Computed values

With PBEsol, we obtain for tetragonal InCsS2 (I-4m2) a lowest optical-branch frequency at the BZ center (negative for an imaginary mode) of 58.93 cm-1. With r²SCAN, we obtain for tetragonal VYS4 (I4_1/a) a hole effective mass (harmonic mean over directions) of 1.354 m_e. Calculations on monoclinic Ga2GeTe4 (C2/m) with r²SCAN (remark: doubtful: this method may have relaxed the cell to another structure than the given one; without LO-TO splitting) yield a top zone-centre optical mode of 241 cm-1. Calculations on tetragonal RhZrZn (P4/nmm) with r²SCAN yield a density of states within about 0.4 eV of the Fermi energy of 0.584 states/eV per atom and a frequency of the highest optical mode at Γ in the computed cell of 234.5 cm-1. Calculations on FeCo4Ge3 (P4/mmm) with HSEsol yield a magnetization M of 1.0 Bohr magnetons per atom. With r²SCAN, we obtain for rhombohedral PtBa2 (R-3m) (remark: doubtful: two programs disagree under PBEsol) a formation energy from the elements of -0.7 eV per atom. In the lab, unstrained Bi4Se3 (R-3m) shows a volume of 30.08 Å³/atom (diffraction). With HSE06+D3(BJ), we obtain for laitakarite (Bi4Se3) (R-3m) (-3% uniaxial strain along [1-100]) a mean atomic volume of 29 Å³ per atom. With PBEsol, we obtain for monoclinic Al2Sr3As4 (C2/c) (+0.75% biaxial strain in the (100) plane) (remark: doubtful) an average high-frequency dielectric constant of 9.578 and a static refractive index n(0) averaged over directions of 3.095. Calculations on trigonal Al2VHf3C2 (P3m1) with OFR2 yield a mean atomic volume of 15 Å³ per atom. With HSE06, we obtain for Mg3Cd4S5Se2 (R3m) a calculated bandgap energy of 2.6 eV. Calculations on Mo (P6/mmm) with HSE06 (remark: without LO-TO splitting) yield a top zone-centre optical mode of 182 cm-1. Calculations on Na2YAgBr6 (R3) with r²SCAN yield a mean atomic volume of 31 Å³ per atom. Calculations on trigonal ScCsGeBr6 (P312) (+1.5% shear strain between [11-20] and [0001]) with r²SCAN yield an E_strained − E_unstrained of 0.140 meV per atom and a stress in shear of 0.074 GPa. With PBEsol, we obtain for hexagonal SnTi4C2Se (P-6m2) (remark: without LO-TO splitting) a top zone-centre optical mode of 617 cm-1. With HSE06, we obtain for monoclinic Sc2Cu2STe3 (C2) (+1% biaxial strain in the (100) plane) a calculated bandgap energy of 0.5 eV. With HSEsol, we obtain for Ni4Au (R-3m) (at 2 GPa) (remark: doubtful: the cell isn't fully relaxed) a magnetization M of 0.7 Bohr magnetons per atom. Calculations on monoclinic ordered HgSe0.75Te0.25 (Cm) with r²SCAN yield a length of lattice vector a of 16.43 Å, a b lattice parameter of 4.442 Å, a lattice parameter c of 7.675 Å, a mass density of 7.814 g/cc, a mean NN distance of 2.689 Å and a β (conventional cell) of 117.7 °. With MEAM (force field), we obtain for MnCo5 (P-62m) a C44 of 65.43 GPa, a νH of 0.327, a polycrystalline P-wave velocity of 5.777 km s⁻¹, an isotropic aggregate VS of 2.929 km s⁻¹ and a Debye characteristic temperature from elastic data of 438.0 K. With PET-OMat-S (machine-learned potential), we obtain for TiTa3Si2 (Fmm2) a bulk modulus of 194 GPa. With MACE-MPA-0 (machine-learned potential), we obtain for ZnCdSn2O6 (R3) a mean atomic volume of 12 Å³ per atom. Calculations on tetragonal Zn3Be2S4Se (I-4m2) (+2.4% shear strain between [100] and [001]) with r²SCAN yield a static dielectric constant ε0 of 8. Calculations on monoclinic ScYSrTe4 (P2/m) with HSE06 yield a calculated bandgap energy of 1.3 eV. With r²SCAN, we obtain for tetragonal ScBaSiF (P4/nmm) (remark: doubtful) a hole effective mass (harmonic mean over directions) of 1.136 m_e. Calculations on hexagonal Zn4CuHf (P6/mmm) with PBEsol yield a formation energy from the elements of -0.1 eV per atom. Calculations on Ag3CuPd2Sn2 (Amm2) with LAK yield a density of states within about 0.2 eV of the Fermi energy of 0.329 states/eV per atom. Calculations on cubic AgKGeCl6 (F-43m) with r²SCAN (remark: doubtful) yield a hole effective mass (harmonic mean over directions) of 1.433 m_e. Calculations on tetragonal CuCo4Sc5 (P4/mmm) with HSE06 yield a density of states within about 0.2 eV of the Fermi energy of 0.248 states/eV per atom. With Hartree-Fock, we obtain for Pb2Ga2O5 (Ima2) a calculated bandgap energy of 8.4 eV. With PBEsol, we obtain for trigonal Ag2KCsTe2 (P-3m1) (remark: without LO-TO splitting) a top zone-centre optical mode of 143 cm-1. Calculations on tetragonal CuNa2AsS4 (I-42m) (on the lattice of Na2CuSbS4) with HSE06 yield a calculated Eg (direct) of 2.056 eV. Calculations on orthorhombic CoV (Cmmm) with HSE06 yield a mean atomic volume of 11 Å³ per atom. Calculations on trigonal Zr2N (P-3m1) with PBEsol (remark: without LO-TO splitting) yield a top zone-centre optical mode of 509 cm-1.